Task: estimate the MACE-MPA-0 (machine-learned potential) result for monoclinic HgCuO (P2_1/m).
Answer: volume 18 Å³/atom

Q: What does SCAN give for Hf2CS MAX phase (-3% biaxial strain in the (0001) plane)?
A: The calculated band gap is 0.0 eV.

Q: What does HSE06+D3 give for orthorhombic ZrBr2Cl (Amm2)?
A: The calculated smallest direct gap is 1.280 eV.

Q: What does r2SCAN+D3(BJ) give for CsGeO6Cl (P312) (+1.6% uniaxial strain along [11-20]) (remark: doubtful)?
A: The hole mass (harmonic mean over directions) is 5.627 m_e.

Task: estimate the PBEsol result for La4O3 (I4/mmm).
Answer: volume 19 Å³/atom

Q: What does HISS give for tetragonal Mg8Ag6AlIn (I4/mmm)?
A: The density of states within about 0.4 eV of the Fermi level is 0.255 states/eV per atom.

Q: What does HSE06+D3 give for CO2 (P42/mnm) (at 2 GPa)?
A: The mean electron effective mass is 0.72 m_e.

Q: What does PET-OMat-S (machine-learned potential) give for hexagonal KPtH3 (P6_3/mmc)?
A: The shear modulus (Hill average) is 14.09 GPa, the Young's modulus (Hill average) is 36.40 GPa, the elastic constant C11 is 30.60 GPa, the elastic constant C12 is 12.59 GPa, the elastic constant C13 is 5.52 GPa and the elastic constant C33 is 229.7 GPa.

Q: What does MACE-MPA-0 (machine-learned potential) give for rhombohedral Cd3Al2Se6 (R3)?
A: The lowest optical phonon at the zone centre (negative if imaginary) is 39.64 cm⁻¹.

Task: estimate the SevenNet-l3i5 (machine-learned potential) result for orthorhombic PbCd2SnSe4 (Pmmm) (remark: without LO-TO splitting).
Answer: highest zone-center phonon frequency 153 cm-1

Task: estimate the TM result for tetragonal CuMoFe2Pt4 (P4/mmm).
Answer: net magnetic moment 0.9 μB/atom

Q: What does PET-MAD-S 1.6 (machine-learned potential) give for tetragonal CdZrN2 (I4_1/amd) (on the lattice of MgZrN2)?
A: The shear modulus (Hill average) is 117.9 GPa, the Young's modulus (Hill average) is 310.6 GPa, the elastic constant C11 is 544.1 GPa, the elastic constant C12 is 188.9 GPa, the elastic constant C13 is 178.9 GPa and the elastic constant C33 is 396.7 GPa.

Q: What does HSE06 give for trigonal Ge6SSeTe4 (P-3m1)?
A: The calculated band gap is 0.5 eV.

Q: What does PBEsol give for Ag7In (Pmmm)?
A: The lowest optical phonon at the zone centre (negative if imaginary) is 67.52 cm⁻¹.

Q: What does PET-MAD-S 1.6 (machine-learned potential) give for tetragonal AgAlSe2 (P-4m2) (-1.5% biaxial strain in the (001) plane)?
A: The volume is 24 Å³/atom.
Experiment gives unstrained AgAlSe2 (I-42d) a volume of 23.83 Å³/atom (diffraction).

Q: What does PBEsol give for monoclinic Ba2Sr2SnGeS8 (Pm)?
A: The calculated smallest direct gap is 2.165 eV.

Q: What does MACE-MPA-0 (machine-learned potential) give for tetragonal CaAg2O4 (I4_1/a)?
A: The formation energy is -1.1 eV/atom.

Q: What does HSE06 give for cubic MgZnSc4Se8 (F-43m)?
A: The calculated smallest direct gap is 1.471 eV.

Task: estimate the HSE06 result for tetragonal HfCrN (P4/nmm).
Answer: bulk modulus 270 GPa

Task: estimate the TM result for tetragonal VRuPd2 (P4/mmm).
Answer: volume 14 Å³/atom

Q: What does PBEsol give for cubic TiS2 (Fd-3m) (-2% biaxial strain in the (110) plane)?
A: The energy relative to the unstrained cell is 5.936 meV/atom and the mean in-plane stress, positive in tension is -2.403 GPa.

Q: What does rVV10 give for triclinic C6H11NO2 (P-1) (+1% uniaxial strain along [010]) (remark: doubtful: a label or description may not fit the structure that was computed)?
A: The hole mass (harmonic mean over directions) is 7.773 m_e and the uniaxial stress, positive in tension is 0.119 GPa.

Task: estimate the PBEsol+DMFT result for tetragonal CsRbRhCl4Br2 (I-4m2).
Answer: largest lasting moment of a d shell in the paramagnet 0.701 μB and largest instantaneous moment of a d shell 1.396 μB

Q: What does HSE06 give for VCoSb (F-43m) (spins up-up-down-down)?
A: The net magnetic moment is 0.0 μB/atom.
Experimentally, VCoSb (C1b, F-43m) has a saturation moment per atom of 0.06 μB (annealed at 850 C, weak itinerant ferromagnet, static magnetization).